DFT results

With DFT (PBEsol), we obtain for ZnInGa₃ (Cm) (remark: without LO-TO splitting) a highest optical phonon frequency at Γ of 226 cm-1. With r2SCAN meta-GGA, we obtain for Sc2Ag3 (I4/mmm) a bulk resistivity at room temperature of 22.4 uOhm cm. Calculations on TiNbWAl (P4mm) (at 7.5 GPa) with r2SCAN meta-GGA yield a density of states within about 0.2 eV of the Fermi energy of 0.514 states/eV per atom and an average Fermi velocity of 2.914 10⁵ m/s. Calculations on EuPtAgGe₂ (I4̄m2) with DFT (PBEsol) (remark: not the ground state) yield a S-wave velocity of the polycrystalline material of 1.860 km/s and a θ_D from elastic constants of 231.8 K. With PET-MAD-S 1.6 (machine-learned potential), we obtain for W₂Ru (P4/mmm) a V/N of 15.2 Å³ per atom. With HSE12, we obtain for Y2CuNi (P4/mmm) (remark: doubtful) an average Fermi velocity of 6.481 10⁵ m/s. Calculations on TiNbSi₂ (C2/m) with r2SCAN meta-GGA yield a formation energy per atom of -0.44 eV/atom. With MACE-MPA-0 (machine-learned potential), we obtain for Sr₂SbBr (P4/mmm) a V/N of 36.3 Å³ per atom. With DFT-LDA, we obtain for ZrAg₅ (P4/mmm) (remark: doubtful: it includes the strain energy of another functional's geometry) a formation energy per atom of 0.00 eV/atom. With DFT (PBEsol), we obtain for Ni₃AgAu₂In₆ (R3̄) (biaxial ε_∥ = +4.5%, (0001) plane) a lowest optical phonon frequency at Γ (imaginary shown as negative) of 54.53 cm-1. Calculations on YMoN₃ (Ama2) with AM05 yield a calculated E_g^dir of 1.307 eV. With DFT (PBEsol), we obtain for Ga₂AlB₂P₅ (Cm) a v_L (polycrystal) of 7.621 km/s, a S-wave velocity of the polycrystalline material of 4.545 km/s and a θ_D from elastic constants of 590.1 K. Calculations on BaMgAg₂Te₂F₂ (P4mm) with r²SCAN-L yield a formation energy per atom of -1.68 eV/atom. With r2SCAN meta-GGA, we obtain for ZnAl₂GeO₆ (R3) a V/N of 9.1 Å³ per atom. Calculations on ordered Si₁.₅Ge₀.₅C (Cm) with HSE06 hybrid DFT yield a V/N of 13.9 Å³ per atom. Measurements on unstrained HfSe2 (1T, P-3m1) find a smallest direct gap of 2.02 eV (reflectivity). Calculations on 1T-HfSe₂ (P3̄m1) (under +3% shear between [11̄00] and [0001]) with rVV10 yield a calculated E_g^dir of 1.339 eV. Calculations on YAg₃P (P4mm) (in the unit cell of YPt₃P) with r2SCAN meta-GGA yield an average nearest-neighbour interatomic distance of 2.500 Å and an average distance from the Ag site to its first coordination shell of 2.450 Å. Calculations on ordered PbSe₀.₂₅S₀.₅Te₀.₂₅ (C2/m) with HSEsol yield a V/N of 28.1 Å³ per atom. Calculations on RbK₂NbO₄ (I4̄2m) with SevenNet-0 (machine-learned potential) yield a V/N of 22.9 Å³ per atom. With vdW-DF2, we obtain for Ti₂W (I4/mmm) (biaxial ε_∥ = -3%, (001) plane) a lowest optical phonon frequency at Γ (imaginary shown as negative) of 172.7 cm-1. With DFT-LDA, we obtain for K3AgO2 (Ibam) a calculated E_g^dir of 1.999 eV. With HSE06 hybrid DFT, we obtain for Sc₂In₂YN₅ (R3m) a calculated energy band gap of 2.24 eV. With PET-OMAD-S (machine-learned potential), we obtain for TiNb (Fd-3m) (remark: without LO-TO splitting) a highest optical phonon frequency at Γ of 226 cm-1. With HSE12s+SOC, we obtain for Hf₃Si₄C₇ (R3m) (remark: doubtful) a hole effective mass (harmonic mean over directions) of 1.533 mₑ.